MgO (P3m1) by r²SCAN (remark: without LO-TO splitting) => highest Γ-point phonon frequency 685 1/cm [experiment: MgO (rocksalt, Fm-3m): highest zone-centre phonon = 401 cm⁻¹ (powder, IR absorption)]
Ge3Si2 (R-3m), +3% equibiaxial strain in (0001) by GGA-PBEsol (remark: without LO-TO splitting) => highest Γ-point phonon frequency 436 1/cm
PbPtPO6 (P312) by MACE-MPA-0 (machine-learned potential) (remark: without LO-TO splitting) => highest Γ-point phonon frequency 652 1/cm
SnAg4Au (C2/m) by MACE-MPA-0 (machine-learned potential) (remark: without LO-TO splitting) => highest Γ-point phonon frequency 128 1/cm
NbMoPd (P4/nmm), +2% biaxial strain in the (001) plane, other dimensions held by r²SCAN (remark: without LO-TO splitting) => highest Γ-point phonon frequency 251 1/cm
IrNb8 (I4/mmm) by GGA-PBEsol (remark: without LO-TO splitting) => highest Γ-point phonon frequency 235 1/cm
ScNbFe4 (F-43m) by HSE (remark: without LO-TO splitting) => highest Γ-point phonon frequency 348 1/cm
SbO2At (Cmcm), +2% equibiaxial strain in (001) by r2SCAN+D3(BJ) (remark: without LO-TO splitting) => highest Γ-point phonon frequency 702 1/cm
cobalt monophosphide (I4_1md) by CHGNet 0.3.0 (machine-learned potential) (remark: doubtful: it relaxed to a cell whose proportions differ from the given one's by over 8%; without LO-TO splitting) => highest Γ-point phonon frequency 341 1/cm
Ga3BP4 (P-4m2), +2.25% equibiaxial strain in (001) by MACE-MPA-0+D3(BJ) (machine-learned potential) (remark: without LO-TO splitting) => highest Γ-point phonon frequency 504 1/cm
La4PAsSb2 (P2/m), +1% uniaxial strain parallel to [001] by GGA-PBEsol (remark: without LO-TO splitting) => highest Γ-point phonon frequency 206 1/cm
WSTe (R3m), -1% biaxial strain in the (0001) plane by SevenNet-0+D3(BJ) (machine-learned potential) (remark: without LO-TO splitting) => highest Γ-point phonon frequency 361 1/cm
PdPtNi2V2 (Pmm2) by HSE (remark: without LO-TO splitting) => highest Γ-point phonon frequency 281 1/cm
Fe2As2O7 (C2/m) by GGA-PBEsol (remark: without LO-TO splitting) => highest Γ-point phonon frequency 849 1/cm
Cd2Sn4SeTe5 (P3m1) by GGA-PBEsol (remark: without LO-TO splitting) => highest Γ-point phonon frequency 135 1/cm
Sn5Si2C (P3m1) by PET-OMAD-S (machine-learned potential) (remark: without LO-TO splitting) => highest Γ-point phonon frequency 680 1/cm
Y2PtAg (Amm2) by HSEsol (remark: without LO-TO splitting) => highest Γ-point phonon frequency 187 1/cm
SnPd2Rh (P4/mmm), using the RhNi2Sn cell parameters by MACE-MPA-0 (machine-learned potential) (remark: without LO-TO splitting) => highest Γ-point phonon frequency 294 1/cm
NiLa (R-3m) by GGA-PBEsol (remark: without LO-TO splitting) => highest Γ-point phonon frequency 255 1/cm
AsSeF (P21/m) by HSE06+D3(BJ) (remark: without LO-TO splitting) => highest Γ-point phonon frequency 609 1/cm
Al2Ni3CuTi2 (P-4m2) by MACE-MPA-0 (machine-learned potential) (remark: without LO-TO splitting) => highest Γ-point phonon frequency 299 1/cm
Al6PSb5 (P3m1) by GGA-PBEsol (remark: without LO-TO splitting) => highest Γ-point phonon frequency 413 1/cm
Ba2Mg3Ge (R-3m) by SevenNet-0 (machine-learned potential) (remark: without LO-TO splitting) => highest Γ-point phonon frequency 176 1/cm
Mg2Zn2S3Te (P3m1) by GGA-PBEsol (remark: without LO-TO splitting) => highest Γ-point phonon frequency 387 1/cm